DFT results

* CrHfCSi (R3m), at 6 GPa: PET-OMat-S (machine-learned potential) volume 12.8 Å³/atom
* CrKAs2O7 (C2): DFT (PBE) volume 18.4 Å³/atom
* SnSiO4 (C2221), -1% biaxial strain in the (001) plane: MACE-MPA-0 (machine-learned potential) volume 17.7 Å³/atom
* novgorodovaite (CaCH2O3Cl): SevenNet-l3i5 (machine-learned potential) volume 12.3 Å³/atom [experiment: volume 11.88 Å³/atom (diffraction)]
* BiAu5 (R32), +1.6% uniaxial strain along [1-100]: PET-MAD-S 1.6 (machine-learned potential) volume 19.5 Å³/atom
* Al7As4Sb3 (R3m): DFT (PBE) volume 26.3 Å³/atom
* Zn2PCl (P3m1), +0.75% biaxial strain in the (0001) plane: PBE+D3(BJ) volume 22.2 Å³/atom
* LaScS3 (P3m1): SevenNet-l3i5 (machine-learned potential) (remark: doubtful: it relaxed to a cell whose proportions differ from the given one's by over 8%) volume 23.9 Å³/atom
* wurtzite cuprous hydride, +2% biaxial strain in the (10-10) plane: DFT-LDA volume 7.6 Å³/atom [experiment: unstrained CuH (P63mc): volume 8.36 Å³/atom (diffraction)]
* ZnCd2Te3 (Cmc21), +2% biaxial strain in the (010) plane: SevenNet-0 (machine-learned potential) volume 34.6 Å³/atom
* Sn2TiZrS8 (C2/m), -2.4% biaxial strain in the (001) plane: DFT (PBEsol) volume 21.3 Å³/atom
* MnP-type nickel monogermanide, -0.75% biaxial strain in the (001) plane: DFT (PBE) volume 13.6 Å³/atom [experiment: unstrained NiGe (Pnma): volume 13.40 Å³/atom (diffraction)]
* ZnCdSe2 (P3m1), at 6 GPa: PW91 volume 24.4 Å³/atom
* lithium cobalt dioxide (P4/mmm): DFT (PBEsol) volume 7.8 Å³/atom [experiment: LiCoO2 (R-3m): volume 8.06 Å³/atom (diffraction)]
* potassium metatantalate (Pm-3m): DFT (PBEsol) volume 12.7 Å³/atom [experiment: volume 12.69 Å³/atom (298 K, diffraction)]
* Cu4S3Se (P3m1): MACE-MPA-0 (machine-learned potential) volume 18.8 Å³/atom
* bct elemental tin (I4/mmm): DFT (PBE) (remark: doubtful) volume 27.8 Å³/atom [experiment: volume 29.51 Å³/atom (diffraction)]
* Sn8AuPd (C222), +1.6% uniaxial strain along [010]: DFT (PBEsol) volume 24.3 Å³/atom
* W3TaS4Se4 (P3m1), -1% uniaxial strain along [1-100]: GFN1-xTB (tight binding) volume 17.7 Å³/atom
* ZnCd2MgO4 (P3m1): MACE-MPA-0 (machine-learned potential) volume 14.6 Å³/atom
* zinc-blende InSb (F-43m): DFT (PBEsol) volume 34.6 Å³/atom [experiment: volume 33.85 Å³/atom (diffraction)]
* NbIr2RuO8 (Imm2): SevenNet-l3i5 (machine-learned potential) volume 11.3 Å³/atom
* LiNa2ClBr2 (P3m1), -2% biaxial strain in the (0001) plane: PET-OMat-S (machine-learned potential) volume 23.2 Å³/atom
* WTa (Cmmm), -1.5% uniaxial strain along [010]: r2SCAN meta-GGA volume 16.8 Å³/atom